DFT results

Measurements on PbClF (P4/nmm) find a formation enthalpy of -534.7 kJ/mol (298 K). Calculations on matlockite (PbClF) (P4/nmm) with r²SCAN+rVV10 yield a formation energy from the elements of -2.1 eV atom⁻¹.

With DFT-r2SCAN, we obtain for HoRuSi (Pnma) a formation energy from the elements of -0.9 eV atom⁻¹.

Calculations on the (110) surface of Pd8Ge (I4/mmm) with r²SCAN+rVV10 yield a specific surface energy of 1.9 J/m2.

In the lab, La2Zr2O7 (Fd-3m) shows a density of 6 g/cm³ (pyrochlore, theoretical density from XRD lattice parameter, X-ray diffraction). Calculations on La2Zr2O7 pyrochlore with DFT-HSE06 yield a calculated Eg (direct) of 5.65 eV, a calculated band gap including spin-orbit coupling of 5.62 eV, a ρ_calc of 6.06 g cm⁻³ and a formation energy with respect to competing phases of -54 meV per atom.

Calculations on the (310) surface of C5N4 (I-43m) with DFT-r2SCAN yield a specific surface energy of 0.1 J/m2.

With DFT-r2SCAN, we obtain for Mg2RuSi2 (C2/m) a ρph(300 K) along the best-conducting direction (r2SCAN, SOC-corrected where applicable) of 23.45 uOhm cm.

Calculations on CuInCr4Te8 (F-43m) with DFT-r2SCAN yield an atomic volume of 27 Å³/atom.

With DFT-r2SCAN, we obtain for Pd6Si (Cmcm) an atomic volume of 15 Å³/atom.

Calculations on the Sc12Ni6In(321) surface (Im-3) with DFT-r2SCAN yield a work function φ of 3.6 eV.

Calculations on Ca4Cu3Mn2O4S4 (Ibam) with DFT-r2SCAN yield a formation energy from the elements of -1.9 eV atom⁻¹.

With DFT-r2SCAN, we obtain for LiSrCd4 (P-6m2) a ρ_calc of 6.20 g cm⁻³, a formation energy with respect to competing phases of 15 meV per atom, a crystal binding energy relative to isolated atoms of 1.57 eV atom⁻¹ and a total density of states (TDOS) at EF of 0.54 per eV per atom.

Calculations on the CaMg4Sn2(211) surface (P42/mnm) with DFT-r2SCAN yield a work function φ of 3.7 eV.

Calculations on Li2ZrO3 (C2/m) with DFT-r2SCAN yield an atomic volume of 10 Å³/atom.

With G0W0 from r²SCAN, we obtain for Ta2CoAl8 (P4/mmm) a G0W0 electron lifetime at 2 eV of 5.1 fs, a G0W0 electron inelastic scattering length at 2 eV of 2.7 nm, a G0W0 electron inelastic scattering length at 5 eV of 1.0 nm, a τh at 2 eV (G₀W₀) of 7.1 fs and a hole λ_inel (2 eV, G₀W₀) of 2.2 nm.

With Meep, on r²SCAN+rVV10 with the gap of HSE06, we obtain for Bi2Sn2S5 (P-3m1) a wire-grid polarization extinction ratio (PER) at 193 nm of 8.5 dB and a transmittance of the wire-grid polarizer at 193 nm of 24 %.

With DFT-r2SCAN, we obtain for Li3NbO4 (I-43m) a 4ph scattering rate Γ_4ph normalised by the total rate for heat-carrying modes at 300 K (BTE with r2SCAN force constants) of 5.7 %.

With DFT-r2SCAN, we obtain for the Co7Ge(021) surface (Pmm2) a specific surface energy of 2.0 J/m2.

With r²SCAN, quasi-harmonic to first order, we obtain for beta-CdP2 (P43212) an αc (300 K, r²SCAN) of 5.8 ppm/°C.

Calculations on YMoN3 (C2/c) with r²SCAN+rVV10 yield an incompressibility of 73 GPa.

Calculations on CuHgMn2O6 (C2/m) with r²SCAN+U yield a ρ_calc of 5.46 g cm⁻³ and a formation energy with respect to competing phases of 31 meV per atom.

When HfSiO4 (I41/amd) is measured, the highest zone-centre phonon is 1022 cm⁻¹ (powder, Raman spectroscopy). Calculations on zircon-type HfSiO4 with DFT-HSE06 (remark: without LO-TO splitting) yield an ω_max(Γ) of 1030 cm⁻¹.

With DFT-HSE06, we obtain for AgIn2PSe2 (I-4m2) a HSE06 minimum same-k energy spacing from the lowest conduction band to the next near the conduction band minimum (up to 5 eV) of 1.69 eV.

With Boltzmann equation in r²SCAN, we obtain for ZnAlPSe (R3m) a relative coherence contribution to the lattice thermal conductivity at 300 K (BTE, r2SCAN) of 0.00 %, a max/min LTC anisotropy at 300 K (DFT-r2SCAN + BTE) of 1.34, a lattice contribution to the thermal conductivity along the least conducting axis at 300 K, calculated by solving the BTE with the r²SCAN functional of 20.03 W/(m K), an average relative linewidth ⟨Γ/ω⟩ at 300 K from the r2SCAN phonon Boltzmann equation of 0.80 % and a mean phonon thermal conductivity at 300 K calculated with the r2SCAN functional of 24.6 W/(m K).

Calculations on Ta8Co (I4/mmm) with r²SCAN+rVV10 yield a current spin polarization (I_maj − I_min)/(I_maj + I_min) of -14 %, a root-mean-square band velocity at EF of 4.38 10⁵ m/s, a minimum plasma frequency over all directions of 4.27 eV, a bulk resistivity times mean free path, ρ0λ of 9.4 10⁻¹⁶ Ω m², a best-axis ρλ product of 5.9 10⁻¹⁶ Ω m² and a resistivity times electron mean free path along the axis where the product is largest of 13.5 10⁻¹⁶ Ω m².